DFT results

compound  symmetry  functional  formation energy [eV per atom]  experiment
B-diniobium pentoxide  C2/c, No. 15  r²SCANh  -2.90  Nb2O5 (high-temperature form, P2/m): formation enthalpy = -454 kcal/mol (298 K)
Cu2ZnSiTe4  I-42m  HSE06+D3  -0.23  -
HoTiFe8Co3  Imm2  r²SCAN  -0.07  -
Ca2CoRu3Si4  P-4m2, No. 115  r²SCAN  -0.71  -
Sr2Mn2Sb2O  P6_3/mmc, No. 194  r²SCAN+rVV10  -1.36  -
Ge2TeSe2  Cc, No. 9  r²SCAN+rVV10  -0.07  -
Er3Rh3Ga8  Immm, No. 71  r²SCAN  -0.78  -
KLaSi(CN2)4  P2_12_12, No. 18  r²SCAN+rVV10  -0.63  -
Ca3MgH2  Cmcm, No. 63  r²SCAN  -0.34  -
LiCuO  I4/mmm, No. 139  r²SCAN  -1.31  formation enthalpy = -391.1 kJ/mol (powder, 298 K, HCl solution calorimetry at room temperature)
Li2MgO2  P-3m1, No. 164  HSE06  -2.23  -
Y2TeS2  Pnma, No. 62  HSE06  -2.05  -
zinc metagermanate (ZnGeO3)  Pnma, No. 62  HSE06  -1.55  -
Ca2Pd2Ge  Fdd2, No. 43  r²SCAN  -0.82  -
perovskite sodium metaantimonate  -  r²SCAN  -1.74  -
RbLaCdTe3  Cmcm  r²SCAN+rVV10  -1.34  -